Computed values

- Zr3NbMoWN6 (Cm, monoclinic): PBEsol ΔE_f -1.16 eV per atom
- HfZrCN (11-20) surface (R3m, rhombohedral), thickness t = 9.7 Å: MACE-MPA-0 (machine-learned potential) surface energy γ 2.84 J/m²
- AgO4I (110) surface (I-42m, tetragonal), thickness t = 3.7 Å: PBEsol calculated minimum direct band gap 1.511 eV
- HfO2 (Pca21), (010) surface, 15.1 Å film: PBE calculated minimum direct band gap 3.679 eV [measured: bulk HfO2 (monoclinic, P21/c): smallest direct gap = 5.61 eV (powder, 300 K, diffuse reflectance)]
- In2GaAl3P6 (P31m, trigonal): PBE calculated Vickers hardness (empirical relation) 6.126 GPa, polycrystalline longitudinal sound velocity 6.054 km s⁻¹, transverse sound velocity v_t of the polycrystalline aggregate 3.417 km s⁻¹, elastic-constant Debye temperature T_D 400.6 K
- alpha-Ga2O3 (R-3c), (0001) surface, 6.8 Å film: MACE-MPA-0 (machine-learned potential) surface energy γ 0.90 J/m²
- TiCrC2 (11-20) surface (R-3m, rhombohedral), thickness t = 7.3 Å: r²SCAN+rVV10 electronic DOS in a window of about ±0.2 eV centered on the Fermi energy 0.545 states/eV per atom
- SnGeO4, slab model of the (100) surface, approximately 10 Å in thickness, {110}-oriented in the parent tetragonal frame, tellurium in place of the outermost oxygen: PBEsol (remark: doubtful) electronic DOS in a window of about ±0.2 eV centered on the Fermi energy 0.155 states/eV per atom
- SnGeSeTe (R3m): PBEsol ΔE_f -0.26 eV per atom
- KLaFeTaO6 (P4mm, tetragonal), neutral O vacancy (site 4 of 4), supercell of 30 atoms: PBEsol (remark: not the ground state) mean radial shift ⟨Δr⟩ of the defect's first neighbours (negative if inward) -0.173 Å, maximum atomic displacement in the host lattice 0.312 Å
- Co3Ni2 (C2/m), (001) surface, 11.6 Å film: r²SCAN magnetic moment 1.39 μB per atom
- ThCr2Si2-type YIr2Si2 (100) surface, thickness t = 8.0 Å: PET-OMat-S (machine-learned potential) surface energy γ 1.98 J/m²